Computed values

compound  symmetry  case  functional  remark  result  experiment
cubic GeHfO₃  Pm-3m, no. 221  external pressure of 3 GPa  MACE-MPA-0 (machine-learned potential)  -  volume per atom 13.6 Å³ per atom  -
aluminium trichloride (AlCl₃)  -  two-dimensional structure, ε_biax = +1% in plane  DFT (r2SCAN)  doubtful  average electron effective mass 1.50 m_0  -
Hf₂S₆Zr  -  two-dimensional structure, ε_biax = +2% in plane  HSE06@PBE  -  computed minimum direct energy gap 2.476 eV  -
rock-salt zirconium(III) nitride  -  -  DFT-PBEsol  -  elastic stiffness coefficient c44 120.4 GPa; Hill-averaged Poisson ratio 0.255; polycrystalline longitudinal sound velocity 8.060 km/s; isotropic aggregate V_S 4.620 km/s; Debye temperature from elastic wave velocities 671.0 K  C44 = 138 GPa (295 K, neutron scattering), Poisson's ratio = 0.25, Debye temperature = 515 K (calorimetric, heat capacity)